DFT results

* CaRh2P2 in I4/mmm: DFT (r2SCAN) a 4.014 Å, unit-cell edge length c 9.671 Å [measured: a = 4.018, c = 9.655 Å (ThCr2Si2-type collapsed tetragonal, single crystal, X-ray diffraction)]
* Ta6WMo5 in C2/m, hafnium replacing molybdenum (site 3 of 3), 1 in 10: DFT (PBEsol) a 7.872 Å, b-axis lattice constant 13.62 Å, unit-cell edge length c 4.549 Å, avg. dopant–NN distance (8 neighbors) 2.849 Å, volume change per atom 1.407 %